PBEsol gives HfW2N (space group Cmmm) a volume per atom of 14.4 A^3/atom. r2SCAN predicts that Ta3W (space group Immm) has a volume per atom of 17.4 A^3/atom. PBEsol predicts that hexagonal zinc telluride (space group P63mc) (uniaxial [11-20] strain of -0.75%) has a total energy per atom referenced to zero strain of 0.357 meV/atom and a uniaxial stress (tension positive) of -0.496 GPa. HLE17 predicts that LiNbO3-type ZnTiO3 (space group R3c) (-3% biaxial strain in the (0001) plane) has a theoretical band gap of 3.03 eV. In experiments on unstrained ZnTiO3 (R-3), the band gap is 3.06 eV. PBEsol gives Zr6IrPd (space group I4/mmm) (constrained to the Ti6IrPd lattice) a theoretical band gap of 0.00 eV. GFN1-xTB (tight binding) gives Pb3SnSe4 (space group R-3m) (-3% (0001) biaxial strain) a total energy per atom referenced to zero strain of 11.96 meV/atom and a half-trace of the in-plane stress tensor (compression negative) of -2.428 GPa. HSE06 predicts that ZnSnPAs (space group R3m) has a formation enthalpy of -0.23 eV atom⁻¹. bond-order (force field) gives Cd3Te2Se (space group Cm) a volume per atom of 31.7 A^3/atom. r2SCAN predicts that Sn4CO (space group P2/m) has a volume per atom of 20.5 A^3/atom. DD-RSH-CAM gives MgCdSe2 (space group I-42d) a theoretical smallest direct gap of 3.109 eV. GFN1-xTB (tight binding) predicts that Ga3Al2PAs4 (space group R3m) has a minimum optical phonon frequency ω_min at the Γ point (imaginary modes negative) of 38.04 cm-1. r2SCAN gives MgB2GeO6 (space group R-3) (+3% (11-20) biaxial strain) a total energy per atom referenced to zero strain of 15.94 meV/atom and a half-trace of the in-plane stress tensor (compression negative) of 9.175 GPa. r2SCAN+D4 gives trigonal elemental selenium (space group P3121) a theoretical smallest direct gap of 1.340 eV. Experimentally, it has a smallest direct gap of 1.95 eV (at an unstated temperature). HSE06 gives TiNb5 (space group C2/m) a DOS near EF (about ±0.2 eV) of 1.127 states/eV per atom. HSE06 predicts that Li2BaSe2 (space group I4/mmm) has a theoretical smallest direct gap of 2.599 eV. HSE06 gives half-Heusler yttrium platinum antimonide a theoretical band gap of 0.80 eV. In experiments on it, the band gap is 0.16 eV (high-temperature resistivity). r2SCAN gives CsLiCdO2 (space group P3m1) a theoretical smallest direct gap of 1.869 eV. HSE06 gives cuprostibite (dicopper antimonide) a DOS near EF (about ±0.2 eV) of 0.249 states/eV per atom. r2SCAN predicts that ferroelectric LiNbO3 (space group R3c) (+2% biaxial strain in the (0001) plane, other dimensions held) has a static εr of 36.5. When unstrained LiNbO3 (R3c) is measured, the static permittivity is 28 (single crystal, 298 K, component along modulating field). HSE06 gives Ge7C (space group Pm) a formation enthalpy of 0.32 eV atom⁻¹. LDA predicts that LaBr2I (space group R-3m) has a volume per atom of 31.5 A^3/atom. r2SCAN+rVV10 predicts that FePt5 (space group Cmmm) has a DOS near EF (about ±0.2 eV) of 0.728 states/eV per atom, a degree of spin polarisation around EF of -14.01 % and a maximum spin magnetic moment on a single atom of 3.559 μB. LDA gives cubic titanium disulphide a volume per atom of 17.8 A^3/atom. In experiments on TiS2 (C2/m), the volume is 39.12 Å³/atom (diffraction). PET-OMat-S (machine-learned potential) predicts that ZrNb3C3 (space group R3m) (at 3 gigapascals) has a volume per atom of 13.0 A^3/atom.